{"compound": "CAl₄Br₆O", "space_group": "R3m", "system": "with the lattice vectors of CAl₄Cl₆O", "method": "r2SCAN+D3(BJ)", "directionally averaged hole effective mass (harmonic mean) [m_0]": 1.153}
{"compound": "Ba₂WGaO₆ (barium tungsten gallium oxide)", "space_group": "Fm3̄m", "method": "rSCAN", "ΔE_f [eV per atom]": -2.65}
{"compound": "C14H8N2", "space_group": "P21", "system": "at 1.5 GPa", "method": "r2SCAN+rVV10", "remark": "doubtful: this method may have relaxed the cell to another structure than the given one", "directionally averaged hole effective mass (harmonic mean) [m_0]": 2.134}
{"compound": "La₃Pd₄Si₄ (lanthanum palladium silicide)", "space_group": "Immm", "method": "r2SCAN", "average DOS within approximately ±0.4 eV of the Fermi level [states/eV per atom]": 0.626}
{"compound": "In3GaAl2P6", "space_group": "C222", "method": "GW (G₀W₀@HSE06)", "theoretical E_gap [eV]": 2.21}
{"compound": "SrBi2TiO6", "space_group": "R3", "method": "SCAN", "V/N [Å³ per atom]": 14.8}
{"compound": "V₂Cr₂C₃ (vanadium chromium carbide)", "space_group": "C2/m", "system": "+1.5% (001) biaxial strain, out-of-plane dimension fixed", "method": "MACE-MPA-0 (machine-learned potential)", "energy relative to the unstrained structure [meV/atom]": 8.395, "⟨σ_∥⟩ (tension positive) [GPa]": 9.055}
{"compound": "α-zinc phosphide", "space_group": "P4₂/nmc", "method": "HSE06", "a [Å]": 8.088, "c [Å]": 11.40, "theoretical density [g/cc]": 4.596, "average nearest-neighbor distance [Å]": 2.363, "shortest P–neighbor distance in the first coordination shell [Å]": 2.332, "maximum first-shell bond length around phosphorus [Å]": 2.599, "expt.": "a = 8.113, c = 11.47 Å (tetragonal, Zn3P2 type (D5_9), single crystal, single-crystal X-ray diffraction), density = 4.55 g/cm³ (tetragonal, 286 K)"}
{"compound": "intermetallic CoCuAl₂", "space_group": "I4/mmm", "method": "PBEsol", "V/N [Å³ per atom]": 12.0}
{"compound": "ZrPtSi", "space_group": "P63mc", "method": "TASK", "theoretical E_gap [eV]": 0.00}
{"compound": "SnSi6C3Ge4", "space_group": "Cm", "system": "-0.75% uniaxial strain along [100]", "method": "PBEsol", "a [Å]": 10.87, "length of lattice vector b [Å]": 3.187, "c [Å]": 13.12, "theoretical density [g/cc]": 4.508, "average nearest-neighbor distance [Å]": 2.132, "shortest Ge–neighbor distance in the first coordination shell [Å]": 2.304}
{"compound": "Pb₃CdSe₄ (lead cadmium selenide)", "space_group": "Amm2", "method": "rev-vdW-DF2", "ΔE_f [eV per atom]": -0.48}
{"compound": "orthorhombic tin(II) sulfide", "space_group": "Pnma", "system": "(001) plane strained biaxially by +1.6%", "method": "r2SCAN", "V/N [Å³ per atom]": 25.8, "expt.": "unstrained SnS (Pnma): volume = 24.54 Å³/atom (diffraction)"}
{"compound": "K₂VFCl₄", "space_group": "P4/mmm", "method": "r2SCAN", "average DOS within approximately ±0.2 eV of the Fermi level [states/eV per atom]": 0.341, "spin polarization around the Fermi energy [%]": 100, "maximum site-projected spin moment [μ_B]": 1.874}
{"compound": "Ni5AgIn9", "space_group": "P31m", "system": "+2% biaxial strain in the (0001) plane, other dimensions held", "method": "SOGGA", "average DOS within approximately ±0.4 eV of the Fermi level [states/eV per atom]": 0.339}
{"compound": "CoPt3Al12", "space_group": "P4/mmm", "method": "EAM (force field)", "V/N [Å³ per atom]": 15.3}